Computed values

## SrZn<sub>2</sub>P<sub>2</sub> (space group P-3m1, #164), neutral Zn vacancy, calculated in a cell of 30 atoms
BEEF-vdW results
computed widest band gap in the vicinity of the Fermi level: 0.695 eV
computed energy gap between occupied and unoccupied states: 0.000 eV
observed: undoped SrZn2P2 (P-3m1): band gap 1.7 eV (powder, diffuse reflectance)

## MgCdZnTe<sub>3</sub> (space group Imm2, #44)
PET-OMat-S (machine-learned potential) results
heat of formation: -0.60 eV per atom

## Ga<sub>2</sub>Al<sub>6</sub>N<sub>7</sub>P (space group P3m1, #156)
HSE06 hybrid DFT results
DOS within ~0.4 eV of E<sub>F</sub>: 0.049 states/eV per atom

## Cs<sub>2</sub>NpBr<sub>6</sub> (space group Fm-3m, #225), substitutional Cl impurity at the Br site, 1/24 substitution
DFT (PBEsol) results
remark: not the ground state
total spin moment per cell: 12 Bohr magnetons
maximum local spin moment: 3.015 Bohr magnetons

## Ti<sub>6</sub>CuAl<sub>5</sub> (space group Cmmm, #65), substitutional Hf impurity at the Ti site (next to 6 Al, 2 Cu and 4 Ti), 1/18 substitution
DFT (PBEsol) results
energy of substitution: 0.26 eV

## ordered In<sub>0.5</sub>Ga<sub>0.5</sub>Bi, thin (110)-oriented layer, with a thickness of about 13 Å, orientation given in the ordered crystal's own axes
HSE06 hybrid DFT results
remark: doubtful
DOS within ~0.2 eV of E<sub>F</sub>: 0.335 states/eV per atom

## Rb2ScInCl6 (space group R-3), neutral H interstitial, 30-atom cell, from the pure elements
WC results
remark: doubtful: it includes the strain energy of another functional's geometry
ΔE<sub>f</sub>: 1.59 eV

## MnFePd3Ni3 (space group P4mm)
DFT (PBEsol) results
magnetic moment: 1.16 Bohr magnetons per atom

## YMoN3 (space group P21/m)
PET-OMAD-S (machine-learned potential) results
bulk modulus: 131 GPa

## CrFeCo2 (space group P4/mmm), neutral Cr vacancy, 32-atom cell, from the pure elements
MACE-MPA-0 (machine-learned potential) results
ΔE<sub>f</sub>: 1.78 eV

## In<sub>4</sub>SiCS<sub>2</sub> (space group I-42m, #121)
DFT (PBEsol) results
m<sub>e</sub>*: 0.06 m_e

## ScSe<sub>5</sub> (space group Cmcm, #63), freestanding sheet, thickness 1 layer
r2SCAN+D3(BJ) results
remark: doubtful
DOS within ~0.2 eV of E<sub>F</sub>: 0.308 states/eV per atom

## Ti<sub>5</sub>C<sub>4</sub>O (space group R-3m, #166), neutral C vacancy (site 2 of 2), pure-element reservoirs, 40-atom supercell
DFT-LDA results
remark: doubtful: it includes the strain energy of another functional's geometry
ΔE<sub>f</sub>: 0.81 eV

## Al<sub>2</sub>C (space group P-3m1, #164), substitutional Pb impurity at the Al site, 1/18 substitution
vdW-DF3-opt2 results
DOS within ~0.4 eV of E<sub>F</sub>: 0.146 states/eV per atom

## La2Zn2AlIn (space group Cm)
r2SCAN+D3(BJ) results
cell volume per atom: 23.8 Å³ per atom

## Rb<sub>2</sub>LiRhBr<sub>6</sub> (space group P-3m1, #164)
r2SCAN meta-GGA results
cell volume per atom: 30.3 Å³ per atom

## TiPt(110) surface (space group P4/mmm, #123), 17.7 Å thick
SCAN+rVV10 results
DOS within ~0.2 eV of E<sub>F</sub>: 1.108 states/eV per atom

## Mg<sub>4</sub>Pd<sub>2</sub>GaAl (space group P-6m2, #187), substitutional Pt impurity at the Pd site (next to 3 Al and 8 Mg), 1/8 substitution
AM05 results
remark: doubtful: it includes the strain energy of another functional's geometry
energy of substitution: -0.74 eV

## TaW<sub>2</sub>S<sub>4</sub>Se<sub>2</sub> (space group Cm, #8), freestanding sheet, thickness 1 layer
rVV10 results
DOS within ~0.2 eV of E<sub>F</sub>: 0.378 states/eV per atom

## SrNiCuGa (space group R3m, #160)
r2SCAN meta-GGA results
lattice constant a: 4.193 Å
c lattice constant: 15.76 Å

## LiNbO2 (space group P63/mmc), B substituting for O, 1 in 16
DFT (PBEsol) results
remark: doubtful: the moment doesn't fit the electron count, so bands are partly filled on this k-mesh
total spin moment per cell: 0.593 Bohr magnetons
maximum local spin moment: 0.129 Bohr magnetons

## SrAg<sub>2</sub>S<sub>2</sub>(0001) surface (space group P-3m1, #164), 6.9 Å thick
r2SCAN meta-GGA results
computed E<sub>g</sub>^dir: 1.367 eV

## ordered AlP<sub>0.6</sub>As<sub>0.4</sub>, thin (010)-oriented layer, ~8 Å thick ({110} of the parent cubic lattice), outermost As replaced by Sb
r2SCAN meta-GGA results
valence band maximum below the vacuum level: 5.64 eV

## Nb<sub>2</sub>Co<sub>3</sub>Sn, thin (10-10)-oriented layer, slab thickness of about 9 Å, indexed in the ordered cell, Co atoms nearest the surface replaced with Pt
HSE06 hybrid DFT results
electron work function: 4.66 eV

## HfZrCrMn3 (space group R3m)
TM results
remark: doubtful
computed electronic band gap: 0.00 eV

## PtZn<sub>5</sub>Co<sub>3</sub> (space group Imm2, #44)
r2SCAN meta-GGA results
magnetic moment: 0.46 Bohr magnetons per atom

## Nb<sub>3</sub>Te<sub>4</sub> (space group P6<sub>3</sub>/m, #176), substitutional S impurity at the Te site (6-fold site), 1/16 substitution
AM05 results
DOS within ~0.4 eV of E<sub>F</sub>: 0.447 states/eV per atom

## YMnPt<sub>6</sub> (space group P4/mmm, #123), substitutional Zn impurity at the Pt site (next to 4 Mn and 8 Pt), 1/24 substitution
r2SCAN meta-GGA results
remark: doubtful
total spin moment per cell: 18.45 Bohr magnetons

## LiTa<sub>3</sub>O<sub>8</sub> (space group P2<sub>1</sub>/c, #14)
r2SCAN+rVV10 results
m<sub>e</sub>*: 1.79 m_e

## CaCoPdGe<sub>2</sub>(100) surface (space group I-4m2, #119), 8.1 Å thick
DFT (PBEsol) results
DOS within ~0.2 eV of E<sub>F</sub>: 0.699 states/eV per atom
maximum local spin moment: 0.000 Bohr magnetons

## MgCd<sub>2</sub>Hg<sub>2</sub>Te<sub>5</sub>(100) surface (space group Imm2, #44), 9.2 Å thick
HSE06 hybrid DFT results
surface formation energy: 0.20 J m-2

## CaCoGa<sub>4</sub> (space group Cmcm, #63), substitutional Ge impurity at the Ga site (4-fold site), dopant: Ge, 3.12%
r2SCAN meta-GGA results
lattice constant a: 4.061 Å
cell parameter along the b axis: 15.56 Å
c lattice constant: 6.489 Å
mean dopant–neighbour distance over the 4 closest atoms: 2.438 Å
lattice volume change on a per-atom basis: -0.135 %